Computed values

When MoN2 in P63/mmc (+2.4% uniaxial strain along [11-20]) is calculated with DFT (r2SCAN), the mean transverse strain is -0.528 %.
When InAlSSe in Pm is calculated with rVV10, the formation energy is -0.69 eV per atom.
We ran PET-OMat-S (machine-learned potential) on Co2Fe3 in C2/m (+2.4% biaxial strain in the (001) plane, other dimensions held) (remark: without LO-TO splitting) and found that its highest zone-center phonon is 253 cm⁻¹.
We ran MACE-MPA-0+D3(BJ) (machine-learned potential) on SSb4Se3Te2 in R3m and found that its shear modulus (Hill average) is 17.83 GPa, its Young's modulus (Hill average) is 46.59 GPa, its elastic constant C11 is 70.46 GPa, its elastic constant C12 is 27.46 GPa, its elastic constant C13 is 30.07 GPa and its elastic constant C33 is 49.30 GPa.
When GeMgNP in I212121 is calculated with PET-OMAD-S (machine-learned potential), the volume is 16.1 Å³ per atom.
When La2O12Ta2Y3 in C2/m is calculated with HISS+SOC (remark: doubtful: a missing or small moment may come from starting with too little spin, or none), the density of states within about 0.4 eV of the Fermi level is 0.079 states/eV per atom.
We ran DFT-PBEsol on BInTaTi2 in P4/mmm and found that its formation energy is -0.30 eV per atom.
We ran vdW-DF2 on beta-SiZr in Cmcm and found that its density of states within about 0.2 eV of the Fermi level is 0.311 states/eV per atom.
We ran DFT (r2SCAN) on BaO3Zr in I4/mcm (-3% (001) biaxial strain) (remark: without LO-TO splitting) and found that its highest zone-center phonon is 833 cm⁻¹. As measured, unstrained BaO3Zr (cubic perovskite, Pm-3m) has a highest zone-centre phonon of 516 cm⁻¹ (single crystal, infrared reflectivity with Kramers-Kronig analysis).
We ran hybrid DFT (HSE06) on Ba3Sb2O8 in R-3m (+2.4% biaxial strain in the (0001) plane) and found that its calculated smallest direct gap is 4.628 eV, its energy relative to the unstrained cell is 5.968 meV/atom and its mean in-plane stress, positive in tension is 2.184 GPa.
We ran DD-r2SCANH on ordered Mg0.75Cd0.25Te in P-43m ([111] axis strained uniaxially by -1.5%) and found that its calculated smallest direct gap is 3.132 eV. In the lab, Mg0.75Cd0.25Te (alloy, F-43m) shows a band gap of 2.8 eV (film).
We ran DFT-PBEsol on BrCl5Rb2Ti in I4mm and found that its shear modulus (Hill average) is 6.91 GPa, its Young's modulus (Hill average) is 17.62 GPa, its highest zone-centre vibration of the computed cell is 330.8 cm⁻¹, its energy of mixing from Rb2TiBr6 and Rb2TiCl6 in the Fm-3m structure is 2.042 meV/atom, its Poisson's ratio (Hill average) is 0.275 and its longitudinal speed of sound in a polycrystal is 2.655 km/s.
When SnS in Fm-3m (on the lattice of ZnS) is calculated with PET-MAD-S 1.6 (machine-learned potential) (remark: without LO-TO splitting), the highest zone-center phonon is 270 cm⁻¹.
When Ag2RuSc2 in I4/mmm is calculated with DFT-PBEsol, the volume is 17.2 Å³ per atom.
We ran DFT (r2SCAN) on O8Sc4Ti in C2/m and found that its lowest optical phonon at the zone centre (negative if imaginary) is -203.1 cm⁻¹, its mean electronic relative permittivity is 4.456 and its long-wavelength refractive index (mean over directions) is 2.111.
When AsCuNi in F-43m is calculated with r2SCAN+rVV10, the formation energy is -0.09 eV per atom.